Computed values

Within r²SCAN, Al5P4As [Cm] is found to have an orientationally averaged effective hole mass (harmonic average) of 0.384 mₑ.

Within SevenNet-l3i5 (machine-learned potential), ZnAg3 [#194] is found to have a ΔHf of -0.03 eV/atom.

K5AuPBi [P63mc] was studied in PET-MAD-S 1.6+D3(BJ) (machine-learned potential) (remark: without LO-TO splitting), where its maximum zone-center phonon frequency (no LO-TO splitting) equals 338 cm-1.

Within GGA-PBE, ordered Sc0.75In0.25N [#12] (C2/m site ordering, fraction of unlike pairs = 38%) is found to have a V/N of 11.9 Å³/atom.

Within PW91, cubic perovskite CsPbF3 is found to have an orientationally averaged effective hole mass (harmonic average) of 0.376 mₑ.

ordered CdS0.5Se0.5 [#166] was studied in LDA, where its elastic modulus C13 equals 60.28 GPa, its elastic modulus C33 equals 121.8 GPa, its elastic modulus C44 equals 42.11 GPa, its Voigt-Reuss-Hill Poisson ratio ν_VRH equals 0.305, its longitudinal sound speed in the polycrystalline material equals 4.373 km s⁻¹ and its transverse acoustic velocity vT in polycrystalline form equals 2.315 km s⁻¹.

Within GGA-PBEsol, Hf2Nb2C3N [R3m] is found to have a ΔHf of -1.11 eV/atom.

Within PBE0, NaNCO [#160] (uniaxially strained by +0.8% along [0001]) is found to have a theoretical Eg (direct) of 6.763 eV.

Hg2GeSe4 [#82] ((100) biaxial strain, ε = +1%) was studied in r²SCAN, where its V/N equals 27.5 Å³/atom. Experimentally, unstrained Hg2GeSe4 (I-4) has a volume of 25.93 Å³/atom (diffraction).

Within GGA-PBEsol, Cs2SeBr6 [Fm-3m] (+0.5% biaxial strain in the (001) plane) is found to have a V/N of 34.0 Å³/atom.

ordered Cd0.5Hg0.5Br2 [#115] was studied in r2SCAN+rVV10, where its V/N equals 32.7 Å³/atom.

TiRhAl2 [Pmc21] was studied in vdW-DF-C09 (remark: doubtful: it includes the strain energy of another functional's geometry), where its ΔHf equals -0.60 eV/atom.

MnFeNi [#156] (uniaxially strained by -0.75% along [0001]) was studied in r²SCAN, where its density of states N(E) averaged over approximately EF ± 0.2 eV equals 1.186 states/eV per atom and its average vF equals 2.932 10⁵ m/s.

Within SevenNet-0 (machine-learned potential), SrSi2 [P4132] (+1.5% biaxial strain in the (001) plane) is found to have a V/N of 23.5 Å³/atom. In the lab, unstrained SrSi2 (P4132) shows a volume of 23.26 Å³/atom (diffraction).

Within GFN1-xTB (tight binding), 2H-WSe2 [#194] ((0001) biaxial strain, ε = +2%) (remark: without LO-TO splitting) is found to have a maximum zone-center phonon frequency (no LO-TO splitting) of 303 cm-1. In the lab, unstrained WSe2 (P63/mmc) shows a highest zone-centre phonon of 310 cm⁻¹ (resonant Raman scattering).

An atomically thin sheet of GeSb2Se2Te2 (uniaxially strained by -0.75% along a shortest lattice vector) was studied in r2SCAN+SOC (remark: doubtful), where its EA equals 5.75 eV.

Within r²SCAN, MgCdZn2O4 [#6] is found to have a ΔHf of -1.83 eV/atom.

A sheet of PtSe2 (on the lattice of PtS2) was studied in GGA-PBE, where its valence band maximum below the vacuum level equals 5.29 eV.

Within GGA-PBEsol, Sc2O2Se [#139] is found to have a lattice parameter along the a axis of 3.584 Å, a c of 11.22 Å, a density of 4.630 g/cm^3, an average distance from each atom to its closest neighbor of 2.267 Å, a shortest center-to-vertex distance in the Sc coordination polyhedron of 2.058 Å and a maximum first-shell bond length around scandium of 2.058 Å.

Within rev-vdW-DF2, SnGeS2 [Pmc21] is found to have an electron band mass of 0.32 mₑ.

Within GFN1-xTB (tight binding), ordered CoGe0.25Si0.75 [#146] (uniaxially strained by +1% along [0001]) (remark: without LO-TO splitting) is found to have a maximum zone-center phonon frequency (no LO-TO splitting) of 411 cm-1.

ordered ZrS1.5Se0.5 [#156] was studied in PBE+D3(BJ), where its bulk modulus K equals 42 GPa.

Within r²SCAN, NaLaZr2O6 [#123] is found to have a V/N of 13.9 Å³/atom.

Within HSE06@PBE, alpha-quartz SiO2 ((0001) biaxial strain, ε = +0.5%) is found to have a theoretical Eg of 7.66 eV. When unstrained SiO2 (quartz, P3121) is measured, the band gap is 9.0 eV (approximate).

ordered Ge0.25Si0.75C [#156] was studied in GLLB-SC, where its orientationally averaged effective hole mass (harmonic average) equals 0.667 mₑ.

Within r2SCAN+rVV10, calomel (HgCl) is found to have an elastic modulus C44 of 9.37 GPa. Experiment gives it a C44 of 8.55 GPa (Brillouin scattering).

Within PBEsol+U, Li8TiGeO8 [#38] (in the Li8SiGeO8 lattice) is found to have an electron band mass of 0.84 mₑ.

Within MS2, an atomically thin sheet of W2Mo2S5Se3 (in-plane uniaxial ε = +3.6%, ⊥ shortest lattice translation, other dimensions kept constant) is found to have an orientationally averaged effective hole mass (harmonic average) of 1.974 mₑ.

Within GGA-PBEsol, half-Heusler ScPdSb [F-43m] is found to have a V/N of 20.7 Å³/atom.

Within PBE+D3, LiCuSb [#186] (remark: doubtful: it includes the strain energy of another functional's geometry) is found to have a ΔHf of -0.31 eV/atom.

Within GLLB-SC, an atomically thin sheet of Ba2SnGeTe4 is found to have an electron band mass of 0.31 mₑ.

Fe3Co2Pt [P-3m1] was studied in vdW-DF2 (remark: doubtful: it includes the strain energy of another functional's geometry), where its ΔHf equals -0.05 eV/atom.